First-principles data

K2CdTe2 in Ibam by r²SCAN+rVV10 → density 3.95 g/cm³, energy above competing phases -25 meV/atom, cohesive energy 2.65 eV/atom
tristrontium silicate (Sr₃SiO₅) in P4/ncc by an estimate of Ce³⁺'s light (r²SCAN+U ΔSCF and a learned potential's force constants) → estimated Stokes shift of Ce³⁺ 0.36 eV, estimated width of each of Ce³⁺'s two emission bands at 300 K 245 meV
chalcopyrite cadmium germanium phosphide in I4̄2d by r²SCAN+rVV10 → bulk modulus 77 GPa
Pd₂LaGe₂ in I4/mmm by r²SCAN → shear modulus 43 GPa, Young's modulus 114 GPa
GaLi (331) in Fd3̄m by r²SCAN → work function 3.50 eV
NaClO₄·2H₂O in P1̄ by HSE → computed band gap 7.58 eV
pyrophanite (MnTiO3) in R-3, (0001) surface by r²SCAN+U+rVV10 → ionization potential 4.62 eV
ZnCu₂GeTe₃S (010) in Cm by r²SCAN+rVV10 → surface energy 0.55 J/m2
SnZn₈Cd₃Te₁₂ in P1 by r²SCAN, averaged at 300 K, over all directions → mean hole mass 0.59 mₑ
NaSiP in P6₃mc by r²SCAN+rVV10 → volume 20.2 Å³/atom
magnesium niobate (MgNb₂O₆) in Pbcn by r²SCAN+rVV10 → formation energy -3.04 eV/atom [experiment: formation enthalpy = -2576 kJ/mol, or -2.966 eV/atom (powder, DSC heat of reaction of MgO with Nb2O5)]
Cu₃RhSm₄ (001) in Pmm2 by r²SCAN (remark: on the first side of (001), nearest to Cu and Sm) → barrier to splitting adsorbed CO2 in r2SCAN 0.69 eV
AuSc₃N in Imma by r²SCAN → shear modulus 62 GPa, Young's modulus 160 GPa
NiNbTe₅ (041) in Cmcm, ISPIN = 1 by r²SCAN+rVV10 → surface energy 0.32 J/m2
Cd3Zn12RuSe16 in I-42m by r²SCAN → formation energy -0.72 eV/atom
Ga₈RuSc₂ (113) in P4/mmm by r²SCAN → work function 4.34 eV